DFT results

Experimentally, MgSiAs2 (I-42d) has an optical gap of 1.83 eV (at an unstated temperature). With evGW0 from r2SCAN, we obtain for chalcopyrite MgSiAs2 (space group I-42d) a lowest direct quasiparticle bandgap at the evGW₀ level of 2.18 eV. Calculations on HgAuS (space group C2/m, monoclinic) with evGW0 from r2SCAN yield a lowest direct quasiparticle bandgap at the evGW₀ level of 1.67 eV. With evGW0 from r2SCAN, we obtain for C₄N₄Te (space group P2₁2₁2₁, orthorhombic) a lowest direct quasiparticle bandgap at the evGW₀ level of 4.12 eV. With evGW0 from r2SCAN, we obtain for MgInGaS₄ (space group I-4, tetragonal) a lowest direct quasiparticle bandgap at the evGW₀ level of 4.08 eV. Calculations on MgP₄ (space group P2₁/c, monoclinic) with evGW0 from r2SCAN yield a lowest direct quasiparticle bandgap at the evGW₀ level of 1.59 eV. Calculations on In₅As₃Se₃ (space group Pmm2, orthorhombic) with evGW0 from r2SCAN yield a lowest direct quasiparticle bandgap at the evGW₀ level of 1.14 eV. Measurements on ZnGeP2 (I-42d) find a smallest direct gap of 2.37 eV (chalcopyrite, 298 K). With evGW0 from r2SCAN, we obtain for chalcopyrite ZnGeP₂ (space group I-42d, tetragonal) a lowest direct quasiparticle bandgap at the evGW₀ level of 2.17 eV. With evGW0 from r2SCAN, we obtain for LiAg₃O₂ (space group Ibam, orthorhombic) a lowest direct quasiparticle bandgap at the evGW₀ level of 1.95 eV. Calculations on TiSnO₄ (space group Cmmm, orthorhombic) with evGW0 from r2SCAN yield a lowest direct quasiparticle bandgap at the evGW₀ level of 4.07 eV. With evGW0 from r2SCAN, we obtain for Ca₂GeO₄ (space group Pnma, orthorhombic) a lowest direct quasiparticle bandgap at the evGW₀ level of 6.97 eV. Calculations on Ca₂Ge₃O₈ (space group C2/m, monoclinic) with evGW0 from r2SCAN yield a lowest direct quasiparticle bandgap at the evGW₀ level of 6.48 eV. When AgAlTe2 (I-42d) is measured, the band gap is 2.27 eV (300 K, room-temperature measurement quoted from Tell et al.). Calculations on AgAlTe2 (space group I-42d) with evGW0 from r2SCAN yield a lowest direct quasiparticle bandgap at the evGW₀ level of 2.47 eV. With evGW0 from r2SCAN, we obtain for Al₅As₃S₃ (space group Cm, monoclinic) a lowest direct quasiparticle bandgap at the evGW₀ level of 3.05 eV. With evGW0 from r2SCAN, we obtain for KBO₂ (space group R-3c, rhombohedral) a lowest direct quasiparticle bandgap at the evGW₀ level of 8.16 eV.